Experiment gives AuCu3 (Pm-3m) a volume of 13.08 Å³/atom (diffraction). MS-B86bl predicts that L12 AuCu3 (space group Pm-3m) has a V/N of 12.9 Å³/atom. GGA-PBEsol gives Au2 Ru1 Ti1 (space group P4/mmm) a V/N of 15.3 Å³/atom. GGA-PBEsol predicts that Ir2 Rh1 V1 (space group P4/mmm) (biaxially strained by +2% in the (110) plane) has a V/N of 13.9 Å³/atom. optB86b-vdW predicts that Ca1 Se1 Te3 Zn3 (space group R3m) (under 6 GPa pressure) has a V/N of 27.2 Å³/atom.